Be3CdS3Se (space group R3m)
functional: DFT-PBEsol
remark: doubtful
mean clamped-ion dielectric constant: 6.204
directionally averaged long-wavelength refractive index: 2.491

monoclinic InSe (space group C2/m), +1.5% biaxial strain in the (010) plane
functional: PBE+D3
remark: doubtful: it relaxed to a cell whose proportions differ from the given one's by over 8%
lowest optical phonon frequency at Γ (imaginary shown as negative): 59.22 cm⁻¹

RuIrGeSi (space group P4mm), -1% (001) biaxial strain
functional: DFT-PBEsol
lattice constant a: 2.870 Å
cell parameter along the c axis: 6.436 Å
mass per unit volume: 12.34 g/cm³
average distance from each atom to its closest neighbor: 2.529 Å
shortest Ru nearest-neighbour distance: 2.476 Å
d_max from Ru to its first coordination shell: 2.930 Å

fluorite calcium difluoride
functional: DFT-PBEsol
volume: 13.3 Å³ per atom
experimental value: volume = 13.50 Å³/atom (100 K, diffraction)

HfSnO₄ (space group R3̄m), P = 20 GPa
functional: DFT-PBEsol
ΔV/V0: -6.939 %

trisodium antimonide (Na₃Sb) (space group Pmm2)
functional: AM05
calculated energy gap: 0.00 eV
experimental value: Na3Sb (α, P63/mmc): band gap = 1.1 eV

3R-WS2 (space group R3m), +2% biaxial strain in the (10-10) plane
functional: GFN1-xTB (tight binding)
energy difference ΔE with respect to the unstrained lattice: 5.790 meV/atom
mean in-plane normal stress in the tension-positive convention: 2.580 GPa

ReO3-type aluminium trifluoride, -1% (001) biaxial strain
functional: HSE06@PBE
calculated energy gap: 10.19 eV
experimental value: unstrained AlF3 (R-3c): band gap = 11.0 eV (approximate value)

LiMg₁₄SbO₁₆ (space group P4/mmm), -0.75% (110) biaxial strain
functional: DFT-PBEsol
calculated lowest direct band-gap energy E_dir: 1.486 eV

3C-carborundum, +3% (110) biaxial strain, out-of-plane dimension fixed
functional: DFT (LDA)
calculated energy gap: 1.16 eV
experimental value: unstrained SiC (zincblende, F-43m): band gap = 2.42 eV (300 K, indirect)

Ba2SrTi3O9 (space group P4mm), +2.4% biaxial strain in the (001) plane
functional: DFT-PBEsol
energy difference ΔE with respect to the unstrained lattice: 13.10 meV/atom
mean in-plane normal stress in the tension-positive convention: 7.026 GPa

MnFeCo₂Ni₄ (space group Pmm2), +2.25% (001) biaxial strain
functional: DFT-PBEsol
d_max from Ni to its first coordination shell: 2.519 Å
lattice strain perpendicular to the (001) planes: -2.522 %

ZnScAlO₄ (space group Imma), at the lattice parameters of ZnGaAlO₄
functional: hybrid DFT (HSE06)
calculated lowest direct band-gap energy E_dir: 5.715 eV

2H-silver cobaltite (space group P6₃/mmc), +2.25% (0001) biaxial strain
functional: DFT-PBEsol
energy difference ΔE with respect to the unstrained lattice: 10.92 meV/atom
mean in-plane normal stress in the tension-positive convention: 7.000 GPa

ordered GaP₀.₆₂₅As₀.₃₇₅ (space group Pm)
functional: DFT-PBE
hole conductivity effective mass (directional harmonic mean): 0.166 mₑ

K4BeAs2 (space group R-3m)
functional: DFT (LDA)
remark: doubtful
hole conductivity effective mass (directional harmonic mean): 2.150 mₑ